Calculated properties

Gd2CdO2Se2 (No. 137)
functional: PBE+U
total magnetic moment per atom: 0.00 μB/atom

LiRhIn2 (No. 225)
functional: DFT-PBEsol
electronic density of states near the Fermi level (within about 0.2 eV): 0.365 states/eV per atom
mean Fermi speed: 9.097 10⁵ m/s

ordered Ge0.5Si0.5O2 (No. 65), uniaxial strain ε = +3% along [010]
functional: DFT-PBE
atomic volume: 9.1 Å³/atom

Ti6AgAu (No. 123), P4/mmm-type order, 33% pairs of dissimilar atoms
functional: PET-OMat-S (machine-learned potential)
atomic volume: 17.0 Å³/atom

ReNbTe4 (No. 187), external pressure of 4 GPa
functional: DFT (LDA)
atomic volume: 23.2 Å³/atom

PtS2 (No. 164), (0001) biaxial strain, ε = +2%
functional: rVV10
remark: without LO-TO splitting
highest phonon wavenumber at q = 0 (without LO–TO splitting): 309 cm-1
experiment: PtS2 (P-3m1): highest zone-centre phonon = 343 cm⁻¹ (film, Raman)

Ga3AlO6 (R3), +2% biaxial strain in the (0001) plane, other dimensions held
functional: DFT-PBE
m_h* (harmonic average over directions): 1.656 m_0
strain-induced change in total energy: 11.60 meV atom⁻¹
⟨σ_∥⟩ (tension positive): 9.737 GPa

PtPdNi2Si4 (No. 6), uniaxial strain ε = +1.5% along [010]
functional: DFT-PBE
atomic volume: 13.8 Å³/atom

ordered PtSe0.5Te1.5 (No. 6)
functional: DFT-r2SCAN
unit-cell parameter a: 5.531 Å
unit-cell edge length b: 3.974 Å
unit-cell edge length c: 6.869 Å
ρ: 9.370 g/cm3
mean nearest-neighbour (NN) spacing: 2.631 Å
conventional unit-cell parameter β: 90.37 deg

β-MoNi4, (001) biaxial strain, ε = +1%
functional: PET-OMat-S (machine-learned potential)
atomic volume: 11.7 Å³/atom
experiment: unstrained MoNi4 (I4/m): volume = 11.66 Å³/atom (diffraction)

LiInSe2 (P-4m2)
functional: SevenNet-l3i5 (machine-learned potential)
atomic volume: 27.1 Å³/atom

β-GaSe (P63/mmc)
functional: GW (G₀W₀@PBE)
computed lowest direct bandgap: 1.785 eV
experiment: smallest direct gap = 1.97 eV (powder, diffuse reflectance)

Ti2Ta (No. 156)
functional: PET-MAD-S 1.6 (machine-learned potential)
arithmetic mean of the Voigt and Reuss shear moduli: 38.28 GPa
VRH Young's modulus: 103.9 GPa
elastic stiffness constant C11: 194.4 GPa
elastic stiffness constant C12: 80.11 GPa
elastic stiffness constant C13: 88.05 GPa
elastic stiffness constant C33: 192.9 GPa

Sr2ZrHfO6 (No. 123), external pressure of 16 GPa
functional: HSE06@PBE
computed E_g: 5.50 eV

Al2Cu (No. 164), (0001) biaxial strain, ε = +1%
functional: DFT-PBEsol
electronic density of states near the Fermi level (within about 0.2 eV): 0.232 states/eV per atom
mean Fermi speed: 10.29 10⁵ m/s
⟨σ_∥⟩ (tension positive): 1.933 GPa

CdZnSnO4 (No. 74)
functional: HSE06@PBE
computed lowest direct bandgap: 2.057 eV

ordered Ni2Ge0.5Si0.5 (No. 12)
functional: DFT (LDA)
electronic density of states near the Fermi level (within about 0.4 eV): 0.546 states/eV per atom

hexagonal ZnTe (No. 186)
functional: DFT (LDA)
ε_s: 10.8
experiment: ZnTe (F-43m): static permittivity = 10.1 (300 K)

Na2YAuCl6 (Fm-3m), at 4 GPa
functional: DFT-HSE06
computed lowest direct bandgap: 3.616 eV

Ti2AlO4 (No. 227), external pressure of 9 GPa
functional: DFT-PBE
electronic density of states near the Fermi level (within about 0.4 eV): 0.468 states/eV per atom

NbSiC2 (P3m1)
functional: SCAN
E_f: 0.07 eV atom⁻¹

IrCoAl4 (No. 65), uniaxial strain ε = +0.75% along [100]
functional: DFT-PBEsol
unit-cell parameter a: 5.458 Å
unit-cell edge length b: 8.365 Å
unit-cell edge length c: 4.161 Å
ρ: 6.277 g/cm3
mean nearest-neighbour (NN) spacing: 2.476 Å
distance from iridium to the closest atom in its first coordination shell: 2.497 Å

BaPbO2S (No. 123)
functional: revTPSS
remark: doubtful
electronic density of states near the Fermi level (within about 0.2 eV): 0.256 states/eV per atom

ordered Hf0.25Ti0.75O2 (No. 12), under +1.5% shear between [100] and [010]
functional: GW (G₀W₀@PBE)
remark: doubtful: differences from other cells or methods may come from unequal k-meshes, smearings or other settings
computed lowest direct bandgap: 3.339 eV

Sc2AlN3 (P-3m1)
functional: PET-OMAD-S (machine-learned potential)
E_f: -1.80 eV atom⁻¹

Na2O (Fm-3m), +2.4% uniaxial strain along [111]
functional: DFT (LDA)
strain-induced change in total energy: 1.706 meV atom⁻¹
uniaxial stress (tension positive): 1.711 GPa

ordered Zr0.5Ti0.5O2 (No. 115)
functional: DFT-HSE06
computed lowest direct bandgap: 4.016 eV
experiment: Zr0.5Ti0.5O2 (alloy, Pbcn): band gap = 3.65 eV (diffuse reflectance at room temperature)

SnPtS4 (No. 10), (001) biaxial strain, ε = -0.75%
functional: PBE+D3(BJ)
unit-cell parameter a: 5.260 Å
unit-cell edge length b: 3.601 Å
unit-cell edge length c: 6.271 Å
ρ: 6.179 g/cm3
mean nearest-neighbour (NN) spacing: 2.426 Å
distance from tin to the closest atom in its first coordination shell: 2.551 Å

MgMnGe2O6 (No. 15)
functional: PBE+U
total magnetic moment per atom: 0.00 μB/atom

Mn3CuAu2Sn2 (No. 38), uniaxial strain ∥ [100]: +2%, transverse dimensions constant
functional: DFT-PBE
electronic density of states near the Fermi level (within about 0.2 eV): 0.779 states/eV per atom
spin polarization near E_F: -45.71 %
largest local spin magnetic moment μ_spin: 3.454 Bohr magnetons
strain-induced change in total energy: 2.668 meV atom⁻¹
uniaxial stress (tension positive): 2.272 GPa

ordered TiCl1.5Br1.5, 2D sheet
functional: DFT (LDA)
total magnetic moment per atom: 0.25 μB/atom

Pd8PI (No. 81)
functional: DFT-HSE06
computed E_g: 0.00 eV